compound  symmetry  case  method  remark  result  observed
Rb2PbCl6  No. 225  neutral interstitial H, 36-atom supercell, referenced to the pure elements  LDA  doubtful: it includes the strain energy of another functional's geometry  defect formation energy 1.74 eV  -
L10 NiFe  -  (101) face, slab thickness = 12.1 Å  RPBE  -  net moment 1.66 μB per atom  -
HfSnS2Se2  No. 6  -  MACE-MPA-0+D3(BJ) (machine-learned potential)  -  bulk modulus 33 GPa  -
YScN2  No. 2  -  LDA  -  lattice constant a 3.283 Å; lattice constant b 5.697 Å; lattice constant c 8.674 Å  -
SiGe  P3m1  Sb substituting for Si, 1 in 18  PBEsol  -  calculated gap between filled and empty levels 0.000 eV  -
W3CrMo2N6  No. 146  -  PBE  doubtful: it includes the strain energy of another functional's geometry  energy of formation -0.49 eV per atom  -
rock-salt HfN  Fm-3m  -  PBE  -  density of states within about 0.4 eV of the Fermi level 0.312 states/eV per atom  -
SnGe2STe2  No. 8  (010) face, slab thickness = 6.3 Å  PET-OMat-S (machine-learned potential)  -  surface energy 0.34 J/m²  -
Fe2CoNi  No. 123  -  EAM (force field)  -  volume 11.4 Å³ per atom  -
ordered Hf0.5Zr0.5N  No. 51  Cl substitutional on N (next to 4 Hf and 2 Zr), substituted fraction x = 1/16  MACE-MPA-0 (machine-learned potential)  -  substitution energy 3.75 eV  -
HfPtS4  No. 10  2D sheet, 3 monolayers  LDA (VWN)  doubtful: the cells may differ in a second way, such as a distortion that only some of them made, so their differences needn't come from the stated change  hole mass (harmonic mean over directions) 0.773 m_e  -
SrPdCdGa2  No. 129  -  PBE+rVV10L  -  calculated band gap 0.00 eV  -
CaCrO4  I41/amd  neutral Cr-on-Ca antisite, 36-atom cell  PBE  -  net spin moment of the cell 4 μB  -
NaBiS2  No. 166  (11-20) face, slab thickness = 8.0 Å  r2SCAN+D3(BJ)  -  calculated smallest direct gap 2.279 eV  NaBiS2 (alloy, Fm-3m): band gap = 1.4 eV (nanostructure, optical absorption)
BaCr2As2  No. 139  (101) face, slab thickness = 11.5 Å  LDA  not the ground state  work function 4.08 eV  -
GaAl2As3  No. 44  (010) face, slab thickness = 12.1 Å  HSE06@PBE  -  calculated smallest direct gap 2.255 eV  -
HfZr2N3  No. 139  neutral interstitial H, 30-atom supercell, referenced to the pure elements  PBEsol  -  defect formation energy 1.27 eV  -
GaSe  -  neutral Ga monovacancy in a sheet, supercell size: 64 atoms  LDA  -  net spin moment of the cell 0.990 μB; largest spin moment on one atom 0.232 μB  -
ordered Hf0.25Zr0.5Ti0.25Si  No. 6  Nb substitutional on Zr (site 4 of 4), 25% Nb doping  PBEsol  -  density of states within about 0.4 eV of the Fermi level 0.369 states/eV per atom  -
wurtzite InSb  P63mc  (10-10) surface, 16.1 Å film  PBEsol+D3(BJ)  doubtful: it includes the strain energy of another functional's geometry  surface energy 0.58 J/m²  -
Al2O3  No. 160  (11-20) face, slab thickness = 10.6 Å  PBE0@PBE  -  electron affinity 2.46 eV  Al2O3 (phase not stated): electron affinity = 1.92 eV
TiMoCo2Si2  No. 31  (100) face, slab thickness = 5.4 Å  PBE  -  mean distance to the nearest neighbour 2.325 Å; distance between the film's outermost nuclei 3.943 Å; shortest distance between two atoms 2.219 Å  -
GeSi5  No. 119  (100) face, 5.9 Å thick hydrogen-passivated film  BLYP  -  electron affinity 2.93 eV  -
C  No. 166  2D sheet, 3 monolayers  rev-vdW-DF2  -  cleavage energy 0.36 J/m²  -